DFT results

- TeAsI (space group P2_1/m), biaxial ε∥ = +2.4%, (100) plane: HSE06+D3 computed lowest direct bandgap 1.296 eV, energy relative to the unstrained structure 5.415 meV/atom, mean biaxial stress (tension positive) 1.035 GPa
- wurtzite GaAs, +3% equibiaxial strain in (11-20), other strain components zero: HSE06 hybrid DFT computed lowest direct bandgap 0.691 eV, mh* (harmonic average over directions) 0.109 mₑ, energy relative to the unstrained structure 21.04 meV/atom, mean biaxial stress (tension positive) 4.722 GPa [measured: unstrained GaAs (cubic, F-43m): band gap = 1.4 eV (298 K); unstrained GaAs (zincblende, F-43m): hole mass = 0.48 m_e (298 K)]
- CH8N4O4Te (space group P-1), -2% biaxial strain in the (100) plane: HSE06+D3(BJ) computed lowest direct bandgap 4.649 eV, mh* (harmonic average over directions) 2.666 mₑ
- Pb3ZnSe3Te (space group Pm): DFT (PBEsol) computed lowest direct bandgap 1.065 eV
- Ba2OTe (space group P4/nmm): HSE06 hybrid DFT computed lowest direct bandgap 2.658 eV, median of the energy distribution of optical transitions 6.414 eV [measured: band gap = 2.93 eV (single crystal, optical absorption edge)]
- C12H12Br12 (space group P-1): DSH computed lowest direct bandgap 6.048 eV
- Rb6OSe2 (space group P-3m1): HSE06 hybrid DFT computed lowest direct bandgap 2.550 eV
- Sc2H2FBr3 (space group P3m1): rev-vdW-DF2 computed lowest direct bandgap 2.975 eV
- CuAgO2 (space group P2_1/c): LAK (remark: doubtful: the gap is so narrow that the bands may be crossed or inverted) computed lowest direct bandgap 0.463 eV
- MgPb3Se2Te2 (space group R3m), -3% biaxial strain in the (10-10) plane, other dimensions held: r2SCAN meta-GGA computed lowest direct bandgap 0.857 eV
- open-framework Si (Si24) (space group Cmcm), +0.8% uniaxial strain along [001]: DFT (PBEsol) computed lowest direct bandgap 0.498 eV [measured: unstrained Si (Cmcm): smallest direct gap = 1.51 eV (single crystal, optical absorption)]
- CH4N2Se (space group Pmc2_1), [100], [001] shear strain component = +1.8%: HISS computed lowest direct bandgap 4.478 eV, mh* (harmonic average over directions) 1.113 mₑ
- Hf2N2O (space group C2/m): DFT (PBEsol) computed lowest direct bandgap 2.213 eV
- TiZrHfSe6 (space group Cm): HSE06 hybrid DFT computed lowest direct bandgap 0.854 eV
- Ag5CuAs2S8 (space group C2): HSE06 hybrid DFT computed lowest direct bandgap 1.622 eV
- BaMgPF (space group P4/nmm): rev-vdW-DF2 computed lowest direct bandgap 1.772 eV